monoclinic As2LiO7Sc (C2, #5), S incorporated on the O sublattice (site 1 of 4), sublattice concentration 1/21 / TASK / theoretical maximum gap around the Fermi energy 4.855 eV / theoretical electronic gap between occupied and empty levels 4.855 eV
monoclinic F5Li2Mn (C2/c, #15), neutral Li-site vacancy, supercell size: 32 atoms / HSE06 hybrid DFT / theoretical maximum gap around the Fermi energy 3.363 eV / theoretical electronic gap between occupied and empty levels 3.363 eV / total spin moment ms of the cell 1 μ_B / maximum spin magnetic moment on a single atom 3.432 μ_B
trigonal GaIn3N6Sc2 (P3m1, #156) / HSE12 / theoretical maximum gap around the Fermi energy 2.820 eV / theoretical electronic gap between occupied and empty levels 2.820 eV
S4Se2Sn3, 2D sheet / HSE12 / theoretical maximum gap around the Fermi energy 2.300 eV / theoretical electronic gap between occupied and empty levels 2.300 eV
orthorhombic PRbS3 (Immm, #71), neutral S-on-P antisite defect, supercell size: 40 atoms / r2SCAN meta-GGA / theoretical maximum gap around the Fermi energy 1.086 eV / theoretical electronic gap between occupied and empty levels 0.584 eV
BeCd2HgTe4 (Pmm2), neutral Te vacancy (next to 1 Be), 32-atom cell / HSE06 hybrid DFT / theoretical maximum gap around the Fermi energy 1.615 eV / theoretical electronic gap between occupied and empty levels 1.615 eV
cubic Ba2CrNbO6 (Fm-3m, #225) / HSE06 hybrid DFT (remark: not the ground state) / theoretical maximum gap around the Fermi energy 3.474 eV / theoretical electronic gap between occupied and empty levels 3.474 eV / maximum spin magnetic moment on a single atom 2.601 μ_B
orthorhombic CaCl3In (Cmcm, #63), Pb incorporated on the In sublattice, sublattice concentration 1/6 / DD-RSH-CAM (remark: doubtful) / theoretical maximum gap around the Fermi energy 2.340 eV
pyrite-type N2Pt, Mn incorporated on the Pt sublattice, dopant: Mn, 12.5% / HSE06 hybrid DFT / theoretical maximum gap around the Fermi energy 1.276 eV / theoretical electronic gap between occupied and empty levels 1.276 eV / total spin moment ms of the cell 3 μ_B / maximum spin magnetic moment on a single atom 3.229 μ_B
hexagonal LiO (P63/mmc, #194), Br incorporated on the Li sublattice (site 2 of 2), sublattice concentration 1/16 / DD-RSH-CAM / theoretical maximum gap around the Fermi energy 5.686 eV / theoretical electronic gap between occupied and empty levels 5.686 eV [experimental value: undoped LiO (P63/mmc): optical gap 3.0 eV (powder, 295 K, UV/Vis diffuse reflectance)]
wolframite-type InNbO4 / DFT-LDA / theoretical maximum gap around the Fermi energy 3.175 eV / theoretical electronic gap between occupied and empty levels 3.175 eV
triclinic ordered Hg0.5Zn0.5Se0.5Te0.5 (P1, #1), Cu incorporated on the Zn sublattice (next to 2 Se and 2 Te), sublattice concentration 1/8 / HSE06 hybrid DFT / theoretical maximum gap around the Fermi energy 0.657 eV / theoretical electronic gap between occupied and empty levels 0.000 eV
monoclinic BiC2O3 (C2/m, #12), neutral O-site vacancy (1-fold site), supercell size: 36 atoms / OFR2 / theoretical maximum gap around the Fermi energy 1.609 eV / theoretical electronic gap between occupied and empty levels 1.609 eV
trigonal ordered Mg0.25Hg0.25Zn0.5Te (P3m1, #156), neutral Zn-site vacancy (site 1 of 2), supercell size: 32 atoms / TASK / theoretical maximum gap around the Fermi energy 1.659 eV / theoretical electronic gap between occupied and empty levels 0.000 eV
chalcopyrite-type CuN2P, Mo incorporated on the P sublattice, dopant: Mo, 6.25% / HSE06 hybrid DFT / theoretical maximum gap around the Fermi energy 1.812 eV / theoretical electronic gap between occupied and empty levels 1.812 eV / total spin moment ms of the cell 1 μ_B
orthorhombic MgS3Zn2 (Cmc21, #36), neutral O in an interstitial position, supercell size: 48 atoms / r2SCAN0 / theoretical maximum gap around the Fermi energy 4.882 eV / theoretical electronic gap between occupied and empty levels 4.882 eV